Calculations on the (10-10) TiMoAs₂ surface (space group P-3m1) with r²SCAN yield a surface energy σ of 1.34 J m-2.

With Boltzmann equation in r2SCAN, we obtain for β-zinc diphosphide a wave-like tunneling fraction of the lattice thermal conductivity at room temperature from the Boltzmann transport equation with r2SCAN of 0.84 %, a ratio of maximum to minimum directional lattice thermal conductivity at room temperature from the Boltzmann transport equation with the r2SCAN functional of 1.19, a lowest directional κ_L at room temperature (r2SCAN) of 17.2 W m⁻¹ K⁻¹, an average phonon linewidth-to-frequency ratio at room temperature from the Boltzmann transport equation with r2SCAN of 0.86 % and a r2SCAN BTE lattice thermal conductivity at room temperature, averaged over x, y and z of 18.49 W m⁻¹ K⁻¹. In the lab, ZnP2 (P41212) shows a thermal conductivity of 14 W/(m K) (single crystal, 300 K).

With r²SCAN, we obtain for the (001) surface of Fe2Ni (space group Cmcm) an E_vac − E_F of 4.55 eV.

With r²SCAN, we obtain for the (101) SrAuGa surface (space group Pnma) an E_vac − E_F of 2.40 eV.

Calculations on Sc₃AlSi₂ (space group Cmcm) with r²SCAN yield a modulus of rigidity of 65 GPa and a tensile modulus of 158 GPa.

Calculations on the (001) surface of HfGeS (space group P4/nmm) with r²SCAN yield a surface energy σ of 0.51 J m-2.

Calculations on La3RhO6 (space group P21/c) with HSE06 yield a theoretical smallest direct band-gap energy E_g,dir of 3.57 eV, a theoretical band gap with SOC of 3.42 eV, a ρ of 7.02 g/cm³ and an energy relative to the most stable decomposition products of 114 meV/atom.

Calculations on AgHg₂AlS₄ (space group I-42m) (temperature: 300) with Boltzmann equation in the hybrid HSE06 yield a direction-averaged lattice thermal conductivity κ_lat at room temperature from the HSE06 phonon BTE of 0.847 W m⁻¹ K⁻¹, a lowest directional lattice thermal conductivity at room temperature from the Boltzmann transport equation with HSE06 of 0.75 W m⁻¹ K⁻¹, a ratio of maximum to minimum directional lattice thermal conductivity at room temperature from the Boltzmann transport equation with HSE06 of 1.20, an average phonon broadening relative to mode frequency at room temperature from the BTE with the HSE06 hybrid functional of 5.43 % and a ratio of coherences' conductivity κ_C to total lattice thermal conductivity at room temperature (Boltzmann equation, HSE06) of 15.22 %.

With r2SCANh, we obtain for Ga₃BN₄ (space group Cm) a theoretical smallest direct band-gap energy E_g,dir of 3.57 eV, a theoretical band gap with SOC of 3.57 eV, a ρ of 5.81 g/cm³ and an energy relative to the most stable decomposition products of 275 meV/atom.

With Meep, on r2SCAN with the gap of HSE06, we obtain for NaPb2BiO6 (space group R3) a metalens zone efficiency at 633 nm of 78.4 %.

Calculations on the (02-27) Ba₃Y₄O₉ surface (space group R3) with r²SCAN yield a surface energy σ of 1.02 J m-2.

Calculations on Sr7Bi3O2 (space group I4/mmm) with r²SCAN yield an unscreened plasma frequency ω_p from the r²SCAN functional of 1.94 eV, a ρ(300 K) for 8 nm × 8 nm wire from r2SCAN of 120.5 μΩ cm, a r2SCAN electron-phonon resistivity at 77 K in the Ziman approximation of 19.68 μΩ cm, a τ_Drude(300 K) of 13.63 fs, a temperature coefficient of resistivity (TCR) due to electron-phonon scattering at room temperature, calculated with r2SCAN of 0.348 % per K and a resistivity ratio of the least conductive to the most conductive direction at the r2SCAN level of 2.61.

With r²SCAN, we obtain for In2AlN3 (space group Cmc21) an atomic volume of 13.6 Å³ per atom.

Calculations on Nb₃B₂ (space group P4/mbm) with phonons alone in r2SCAN, at 300 K yield an electron λ_mfp (300 K, r2SCAN, any SOC correction applied) of 17.5 nm and an intrinsic (phonon-limited) resistivity ρ_e-ph at room temperature (r²SCAN plus SOC correction, if any) of 8.96 μΩ cm.

With r2SCAN+rVV10, we obtain for ZnAl10O16 (space group R3m) a total magnetic moment per atom of 0.00 μ_B/atom.

With Boltzmann equation in r2SCAN+rVV10, we obtain for wurtzite cadmium(II) telluride (space group P6₃mc) a coherence fraction κ_C/(κ_P + κ_C) at room temperature in vdW-corrected r2SCAN of 1.44 %, a ratio of maximum to minimum directional lattice thermal conductivity at room temperature from the Boltzmann transport equation with the r2SCAN functional of 1.06, a r2SCAN BTE phonon thermal conductivity κ_ph in the direction of poorest heat conduction at room temperature of 3.86 W m⁻¹ K⁻¹, a r2SCAN+vdW average phonon linewidth-to-frequency ratio at room temperature of 3.0 % and a r2SCAN BTE lattice thermal conductivity at room temperature, averaged over x, y and z of 3.94 W m⁻¹ K⁻¹. In experiments on CdTe (zincblende, F-43m), the thermal conductivity is 0.06 W/(cm K), or 6 W/(m K).

With r²SCAN, we obtain for Cr₃MnAl₂ (space group P4/mmm) a ρ of 5.50 g/cm³, an energy relative to the most stable decomposition products of 57 meV/atom, a crystal binding energy relative to isolated atoms of 3.62 eV atom⁻¹ and a total density of states (TDOS) at E_F of 0.38 per eV per atom.

Calculations on Al₂SbAs (space group I-42d) with r2SCAN+rVV10 yield a κ_lat along the a axis at room temperature from the phonon Boltzmann equation in r2SCAN of 42.71 W m⁻¹ K⁻¹, a r2SCAN lattice thermal conductivity κ_L in the b direction at room temperature from the phonon Boltzmann equation of 42.71 W m⁻¹ K⁻¹, a c-axis κ_lat at room temperature from first-principles Boltzmann transport (r²SCAN) of 39.49 W m⁻¹ K⁻¹, a cutoff MFP giving half of the total lattice thermal conductivity at room temperature by the BTE with the r2SCAN meta-GGA of 399.6 nm, an isotropic average of the lattice thermal conductivity tensor at room temperature without isotopic disorder (phonon Boltzmann equation, r2SCAN meta-GGA) of 42.49 W m⁻¹ K⁻¹ and a fractional four-phonon contribution to the inverse lifetime of heat-carrying phonons at room temperature from Boltzmann transport theory at the r2SCAN level of 15.0 %.

With r2SCAN, from the optical spectrum, we obtain for Ni₄Al₃Ge (space group R-3m) an intraband plasma energy ħω_p of 6.80 eV.

Calculations on the (20-21) Sc₂BiSe surface (space group P6₃/mmc) with r²SCAN yield a surface energy σ of 0.67 J m-2.

With r2SCAN+D4, we obtain for As₈Se₃ (space group R-3m) an atomic volume of 22.8 Å³ per atom.

Calculations on Ho₅NiPb₃ (space group P6₃/mcm) with r²SCAN yield a formation energy of -0.66 eV atom⁻¹.

With r2SCAN+rVV10, we obtain for Cu₂HgSnTeS₃ (space group Cm) a modulus of rigidity of 22 GPa and a tensile modulus of 59 GPa.

Calculations on the (011) Ba₂SrSb₂ surface (space group P2₁/c) with r2SCAN+rVV10 yield an IP of 3.51 eV.

Calculations on LiInSnO₄ (space group Imma) with HSE06 yield an atomic volume of 12.7 Å³ per atom.

With r2SCAN+D4, we obtain for the (0001) Ge₂Sb₂Se₅ surface (space group P-3m1) a surface energy σ of 0.13 J m-2.

With r²SCAN, we obtain for the (110) Zr₃Ag₄ surface (space group I4/mmm) a surface energy σ of 1.53 J m-2.

Calculations on the (112) BaZn₂O₃ surface (space group Immm) with r2SCAN+rVV10 yield a surface energy σ of 1.14 J m-2.

Calculations on Ti2Co12P7 (space group P-6) with r²SCAN yield a modulus of rigidity of 112 GPa and a tensile modulus of 290 GPa.

With HSE06 with independent particles, at long wavelengths, we obtain for pyroxene-type BiGaO₃ (wavelength: 589) an independent-particle refractive index n(λ → ∞) from the HSE06 band structure of 2.08 and a static-limit birefringence Δn(0) at the HSE06 independent-particle level of 0.077.

Calculations on ZnNiF₆ (space group R-3) with the Bethe-Salpeter equation for an X-ray absorption spectrum (on r2SCAN's bands) yield a BSE absorption cross-section at the first F K-edge peak of 1.75 Mb.

Calculations on CaLa₂In₃ (space group P-3m1) with r²SCAN yield a theoretical band gap E_g of 0.00 eV.